Computed values

Formula; Symmetry; System; Functional; Remark; Result; expt.
PbCd2S2Te; #44; -; mBEEF; -; conduction-band effective mass 0.49 m0; -
PbHfO4; #113; in the unit cell of HfSnO4; r²SCAN0; -; computed smallest direct gap 4.268 eV; -
W3Nb; #71; 8 GPa; optB86b-vdW; -; volume per atom 15.9 A^3/atom; -
PbBiVO5; P-1; at 7.5 GPa; CHGNet 0.3.0 (machine-learned potential); -; volume per atom 14.3 A^3/atom; -
Ga3In3As4Sb2; #156; -; N12; -; E_f -0.15 eV per atom; -
GaNiY2; #123; -; rMS-RPBEl; -; E_f -0.48 eV per atom; -
Hf3Ti2CN4; #187; -; rev-vdW-DF2; -; volume per atom 11.3 A^3/atom; -
Sc3SbS3; Cm; -; r2SCAN meta-GGA; without LO-TO splitting; highest phonon wavenumber at q = 0 (without LO–TO splitting) 401 cm-1; -
Ba2OTe; #129; in the unit cell of Sr2OTe; r2SCAN meta-GGA; -; lowest zone-center optical phonon frequency (negative if imaginary) 35.28 cm-1; -
InAl4N5; I-4; -; r2SCAN meta-GGA; doubtful; direction-averaged hole mass mh (harmonic mean) 0.650 m0; -
TiW3; #223; -; DFT (PBEsol); -; E_f 0.08 eV per atom; -
ordered Sc2Te2.5Se0.5; #5; -; HSE06 hybrid DFT; -; volume per atom 29.3 A^3/atom; -
AuTiSi2; #123; -; SevenNet-0 (machine-learned potential); doubtful: it relaxed to a cell whose proportions differ from the given one's by over 8%; "C44 32.77 GPa; Poisson's ratio (Voigt–Reuss–Hill average) 0.399; polycrystalline longitudinal sound velocity 4.441 km s⁻¹; shear sound speed (polycrystalline) 1.823 km s⁻¹; Debye characteristic temperature from elastic data 245.9 K"; -
AlB3N4; P-4m2; at 3 GPa; DD-r²SCANH; -; computed smallest direct gap 5.651 eV; -
rutile germanium(IV) oxide; #136; shear strain of +3% between the [001] and [110] directions; r²SCAN+D3(BJ); -; "lowest zone-center optical phonon frequency (negative if imaginary) 163.2 cm-1; average ε∞ 3.987; n∞ (orientational average) 1.997"; "unstrained GeO2 (P42/mnm): electronic permittivity 4.4 (along c); unstrained GeO2 (tetragonal, rutile, P42/mnm): refractive index 2.05"
Sc2SbAsSe6; #6; -; WC; -; E_f -0.93 eV per atom; -
ordered Mg0.25Zn0.75Se0.75Te0.25; #156; -; DFT-LDA; doubtful: it includes the strain energy of another functional's geometry; E_f -0.69 eV per atom; -
Ga4Ca2Sr; #71; -; HSEsol; -; computed band gap 0.00 eV; -
Cu3Fe2; #139; -; HSE06 hybrid DFT; -; computed band gap 0.00 eV; -
PbPdF6; #148; -; HSE12s+SOC; doubtful: it relaxed to a cell whose proportions differ from the given one's by over 8%; volume per atom 19.2 A^3/atom; -
berndtite (stannic sulfide); #164; shear strain of +2.25% between the [1-100] and [0001] directions; rev-vdW-DF2; without LO-TO splitting; highest phonon wavenumber at q = 0 (without LO–TO splitting) 328 cm-1; unstrained SnS2 (P-3m1): highest zone-centre phonon 339 cm⁻¹ (single crystal, room-temperature far-infrared reflectivity)
CuMg2As2O8; P-1; -; r2SCAN meta-GGA; -; total magnetic moment per atom 0.08 μ_B/atom; -
FeSi-type cobalt monosilicide; -; -1.5% uniaxial deformation along [111]; vdW-DF2; without LO-TO splitting; highest phonon wavenumber at q = 0 (without LO–TO splitting) 400 cm-1; unstrained CoSi (P213): highest zone-centre phonon 420 cm⁻¹ (single crystal, infrared reflectivity)
ordered In0.6Ga0.4P0.8As0.2; #44; -1.5% (001) biaxial strain; HSE06 hybrid DFT; without LO-TO splitting; highest phonon wavenumber at q = 0 (without LO–TO splitting) 365 cm-1; -